DFT results

HSEsol predicts that MgI2 (R-3m, #166) ((0001) in-plane biaxial strain of +3%) has a calculated smallest direct gap of 4.223 eV.
HSE06@PBE gives SnGe2O6 (C2) a calculated smallest direct gap of 4.552 eV.
HSE06@PBE predicts that NaH (Fm-3m) has a calculated smallest direct gap of 5.810 eV.
HSE06@PBE predicts that PbGeSSe (Pmc21) (-1.5% biaxial strain in the (010) plane) has a calculated smallest direct gap of 1.408 eV.
HSEsol predicts that Mn4O3S3 (R32, #155) ((0001) in-plane biaxial strain of +1.5%) (remark: doubtful: the step to a band edge, which was taken from another method's bands, may not hold here) has a calculated smallest direct gap of 1.066 eV.
As measured, unstrained SnSe2 (P-3m1) has a smallest direct gap of 1.62 eV (optical measurement). revTPSS predicts that 1T-SnSe2 (P-3m1, #164) (+1% uniaxial strain parallel to [1-100]) has a calculated smallest direct gap of 0.801 eV.
rev-vdW-DF2 predicts that In7ScN8 (C2/m, #12) (remark: doubtful: the gap is so narrow that the bands may be crossed or inverted) has a calculated smallest direct gap of 0.199 eV.
DFT (PBEsol) gives ScY3O6 (R3, #146) ((10-10) in-plane biaxial strain of +1%) a calculated smallest direct gap of 4.648 eV.
HSE03 gives BiCuF4 (R-3m, #166) a calculated smallest direct gap of 2.483 eV.
HSE06+D4 predicts that Mg2CdZnO4 (P3m1) (at 6 GPa) has a calculated smallest direct gap of 2.546 eV.
DFT (PBEsol) gives TiSi6C7 (R3m) (+1.5% uniaxial strain along [0001], other dimensions held) a calculated smallest direct gap of 1.361 eV.
DFT (LDA) predicts that SnMg8SiGe2 (I4/mmm, #139) (remark: doubtful: the gap is so narrow that the bands may be crossed or inverted) has a calculated smallest direct gap of 0.026 eV.
HSE06@PBE predicts that HfSi4C5 (Cm) has a calculated smallest direct gap of 2.269 eV.
GLLB-SC predicts that HfSn3O8 (Pmmm) (+3% biaxial strain in the (010) plane) has a calculated smallest direct gap of 3.250 eV.
Experiment gives unstrained SiC (cubic, F-43m) a smallest direct gap of 6.0 eV (300 K). DFT (PBE) gives 21R-SiC (R3m, #160) (+1.5% uniaxial strain parallel to [1-100]) a calculated smallest direct gap of 2.890 eV.
HSE06@PBE predicts that KAgCl2 (P-3m1) has a calculated smallest direct gap of 4.242 eV.